DFT results

We ran HSE06 on rhombohedral V2Sr3O8 (space group R-3m, #166) and found that its net magnetic moment μ is 0.00 μ_B/atom.
When trigonal Bi4AsSe7 (space group P-3m1, #164) is calculated with r2SCAN, the width of the spectral range with hyperbolic behavior is 0.00 eV, the chroma C* is 5, the color coordinate L* is 82, the redness (a*) is -2, the b* is -4 and the lowest principal plasma energy is 0.84 eV.
When CrB-type VB (space group Cmcm, #63) is calculated with phonons alone in r²SCAN, at 300 K, the electron mean free path λ at 300 K (r2SCAN, with any SOC correction) is 14.6 nm and the phonon-limited electrical resistivity at 300 K is 10.06 μΩ-cm. As measured, it has a resistivity of 35 μΩ cm (approximate).
We ran r²SCAN+U on rhombohedral MgGaTiP3O12 (space group R3c, #161) and found that its average linear thermal expansion coefficient at 300 K from r2SCAN+U in the full quasi-harmonic approximation is 3.4 ppm/K, its r²SCAN+U fraction of the positive part of CTE(300 K) compensated by modes with γ_i < 0 is 30 %, its CLTE along the lowest-expansion direction (300 K, r2SCAN+U) is 0.5 ppm/K and its largest principal coefficient of thermal expansion α_max at 300 K from r2SCAN+U is 9.0 ppm/K.
When trigonal Cd3Te2S (space group P3m1, #156) is calculated with derived from AMSET without the carriers' screening of phonons (r²SCAN's bands fitted to HSE06's, with spin-orbit coupling), and from the phonons' Boltzmann equation (r²SCAN+rVV10), the ZT_max (p-type, T = 600 K, κ_ph scaled from 300 K) is 0.2.
We ran G0W0 with spin-orbit coupling on post-perovskite PtCaO3 and found that its calculated E_g is 3.08 eV.
We ran rev-vdW-DF2 on monoclinic Y6C3Te2 (space group C2/m, #12) and found that its density ρ is 5.38 g/cm³.
We ran HSE06 on MgCaSi2O6 diopside (remark: without LO-TO splitting) and found that its highest-frequency Γ mode without LO–TO splitting is 1073 cm-1. Experiment gives MgCaSi2O6 (C2/c) a highest zone-centre phonon of 1074 cm⁻¹ (powder, FTIR absorption peak).